Within PBEsol+DMFT, corundum V2O3 (R-3c) (-3% biaxial strain in the (10-10) plane) is found to have a computed VBM–CBM gap of 0.0 eV. Experiment gives unstrained V2O3 (C2/c) a band gap of 0.6 eV (at an unstated temperature).

NaLaHfSnO6 (R3, No. 146) was studied in SevenNet-l3i5 (machine-learned potential), where its formation energy from the elements equals -2.7 eV/atom.

LiHfIrSi (F-43m, No. 216) was studied in PET-OMat-S (machine-learned potential), where its lowest zone-centre optic mode frequency (negative when imaginary) equals 166.7 1/cm.

Mg2RuIn (Imm2, No. 44) was studied in r2SCAN, where its formation energy from the elements equals -0.1 eV/atom.

Ga2AlBP4 (Amm2) (-4.5% uniaxial strain along [010], other dimensions held) was studied in LDA, where its computed VBM–CBM gap equals 0.5 eV.

TaAsS (P2_1/c, No. 14) was studied in SevenNet-0 (machine-learned potential) (remark: doubtful: it relaxed to a cell whose proportions differ from the given one's by over 8%), where its bulk elastic modulus equals 109 GPa.

Zr3S4Se2 (P3m1) was studied in r²SCAN+rVV10, where its mean atomic volume equals 24 Å³/atom.

InAlN2 (R-3m) (at 7.5 GPa) was studied in r2SCAN, where its mean atomic volume equals 10 Å³/atom.

Within r2SCAN, Pb3SSe2 (P-3m1) is found to have a computed direct gap Eg,dir of 0.670 eV.

Within PET-OMat-S+D3(BJ) (machine-learned potential), wurtzite zinc(II) sulfide (P6_3mc, No. 186) (+6.75% [1-100]/[0001] shear strain) is found to have a lowest zone-centre optic mode frequency (negative when imaginary) of 63.52 1/cm.

Ni3In2Bi (P6/mmm) was studied in PBEsol, where its bulk elastic modulus equals 116 GPa.

HfPdGa2 (P4/mmm) was studied in HSE06, where its computed VBM–CBM gap equals 0.0 eV.